Measurements on LiBr (Fm-3m) find a transverse speed of sound of 2.07 km/s (at 298 K). Measurements on LiBr (NaCl structure, Fm-3m) find a Debye temperature of 249 K (298 K, from elastic constants, from room-temperature elastic constants).
Task: estimate the RPBE result for LiBr in F-43m.
Answer: polycrystalline transverse sound velocity 1.662 km s⁻¹ and Debye temperature ΘD from the average sound velocity 183.8 K

Q: What does MACE-MPA-0+D3(BJ) (machine-learned potential) give for GeO6Ti2 in C2?
A: The wavenumber of the lowest-lying optical phonon at the Brillouin zone centre (negative if imaginary) is 91.78 cm^-1.

Task: estimate the MACE-MPA-0 (machine-learned potential) result for Bi2IO4Pr in P4/mmm.
Answer: ΔHf -2.0 eV per atom

Task: estimate the SevenNet-l3i5 (machine-learned potential) result for AlGa3PSb3 in P3m1.
Answer: second-order elastic constant C44 18.66 GPa, VRH Poisson's ratio 0.299, Vickers hardness HV from an empirical formula 3.095 GPa, isotropic aggregate VP 3.859 km s⁻¹, polycrystalline transverse sound velocity 2.066 km s⁻¹ and Debye temperature ΘD from the average sound velocity 228.0 K

Task: estimate the PET-OMat-S (machine-learned potential) result for Ca3Ge8La in P-4m2.
Answer: ΔHf -0.5 eV per atom

Q: What does SevenNet-l3i5 (machine-learned potential) give for GeMgO3 in C2/m (ε_biax = +1.5% in the (001) plane)?
A: The E_strained − E_unstrained is 0.819 meV/atom and the ⟨σ∥⟩ (tension positive) is 0.793 GPa.

Q: What does PBEsol give for Al3C5Hf3 in P6_3/mmc (biaxially strained by +1% in the (0001) plane, cell otherwise fixed)?
A: The density of states within about 0.4 eV of the Fermi energy is 0.085 states/eV per atom, the E_strained − E_unstrained is 4.083 meV/atom and the ⟨σ∥⟩ (tension positive) is 5.426 GPa.

Experimentally, unstrained In2S3 (I41/amd) has a band gap of 2.1 eV.
Q: What does GW (G₀W₀@PBE) give for In2S3 in R-3m (ε_biax = +1.5% in the (0001) plane)?
A: The theoretical E_gap is 1.0 eV.

Q: What does PBE give for Ga2PSb in P-4m2?
A: The bulk modulus K is 56 GPa.

Q: What does PET-OMat-S (machine-learned potential) give for Rh4SiAs in R-3m (remark: without LO-TO splitting)?
A: The ω_max(Γ) is 356 cm^-1.

Q: What does TPSS give for ordered Ge0.375Si0.625 in P3m1 (applied [1-100]–[0001] shear of +3.38%)?
A: The theoretical E_gap is 0.4 eV.

In experiments on Sn (Fd-3m) at ambient pressure, the volume is 34.19 Å³/atom (diffraction).
Task: estimate the PET-OMAD-S (machine-learned potential) result for α-Sn in Fd-3m (4 GPa).
Answer: mean atomic volume 32 Å^3/atom